Simulation summary

Ti2ZnN (Cmcm) | r²SCAN | clean-limit London penetration depth (r2SCAN, with any spin-orbit correction): 77 nm | intrinsic coherence length ξ_0 (r²SCAN, SOC-corrected where applicable): 333 nm | λ × mean-squared phonon energy from r2SCAN (SOC correction included, if any): 541 meV² | ω_ln: 24.1 meV
PuNi3-type YNi3 | r²SCAN | maximum on-site magnetic moment: 0.38 μB | saturation magnetization: 0.14 T | abs((N_↑ − N_↓)/(N_↑ + N_↓)) at E_F: 36 % | lowest energy among non-FM spin configurations, referenced to FM: 4 meV per magnetic atom; vs expt.: ordered moment 0.065 μB (for Ni, neutron diffraction), saturation moment per atom 0.03 μB (magnetic measurement)